Computed values

## ordered AlP₀.₇₅Sb₀.₂₅ [Amm2], uniaxial strain ε = +1% along [100]
B1WC results
calculated smallest valence-to-conduction band gap at the same k-point: 1.306 eV

## ordered In₀.₆Ga₀.₂Al₀.₂P [R3m]
SOGGA11-X results
calculated smallest valence-to-conduction band gap at the same k-point: 3.368 eV

## NaAg₃HfSe₄ [P-43m]
GW (G₀W₀@HSE06) results
calculated smallest valence-to-conduction band gap at the same k-point: 2.926 eV

## Sr₂AuSb [Amm2]
B3PW91 results
remark: doubtful
calculated smallest valence-to-conduction band gap at the same k-point: 0.534 eV

## ordered Ba₀.₂₅Sr₀.₅Ca₀.₂₅Se [P2/m], uniaxial strain ε = -3% along [100]
mBEEF results
calculated smallest valence-to-conduction band gap at the same k-point: 2.781 eV

## HgHCl [P1]
HSE06+D3(BJ) results
calculated smallest valence-to-conduction band gap at the same k-point: 3.386 eV
harmonic average of the effective mass of holes over crystal directions: 1.750 m_e
Hill shear modulus: 4.51 GPa
Young's modulus E in the Hill approximation: 11.55 GPa
polycrystalline Poisson's ratio ν (Hill average): 0.281
longitudinal wave velocity of the polycrystalline aggregate: 1.596 km/s

## ZnO [P3m1]
LDA results
calculated smallest valence-to-conduction band gap at the same k-point: 0.658 eV
lab value: ZnO (adamantine, P63mc): band gap = 3.3 eV (300 K)

## K₂SnF₆ [P-31m]
DD-r2SCANH results
calculated smallest valence-to-conduction band gap at the same k-point: 12.27 eV

## RhAl₃S₆ [R-3], +1.6% strain along [0001], no Poisson relaxation
DD-RSH-CAM results
calculated smallest valence-to-conduction band gap at the same k-point: 2.291 eV

## zinc-blende Si₀.₅Ge₀.₅, pressure: 4.5 GPa
r2SCANh results
calculated smallest valence-to-conduction band gap at the same k-point: 3.214 eV

## Al2ZrO5 [Cmcm], +1% biaxial strain in the (001) plane
OFR2 results
calculated smallest valence-to-conduction band gap at the same k-point: 4.945 eV

## Al₂SSe₂ [Cc], under biaxial strain of -1% in the (010) plane
PBEsol results
calculated smallest valence-to-conduction band gap at the same k-point: 2.544 eV

## ordered Ga₀.₂₅Al₀.₇₅N [P3m1], +1.5% strain along [0001], no Poisson relaxation
PBEsol results
calculated smallest valence-to-conduction band gap at the same k-point: 3.104 eV
lab value: Ga0.25Al0.75N (alloy, wurtzite, P63mc): band gap = 5.25 eV (film, 300 K, deep-UV photoluminescence)

## ordered CuGa₀.₅Al₀.₅S₂ [I-42m]
GW (G₀W₀@r2SCAN) results
calculated smallest valence-to-conduction band gap at the same k-point: 1.833 eV

## Cd₃Zn₃S₂Te₄ [Cm]
GW (G₀W₀@r2SCAN) results
calculated smallest valence-to-conduction band gap at the same k-point: 1.195 eV

## ordered Cd₀.₇₅Zn₀.₂₅O [Cmmm]
HSE06 results
calculated smallest valence-to-conduction band gap at the same k-point: 0.888 eV
lab value: Cd0.75Zn0.25O (alloy, Fm-3m): optical gap = 2.8 eV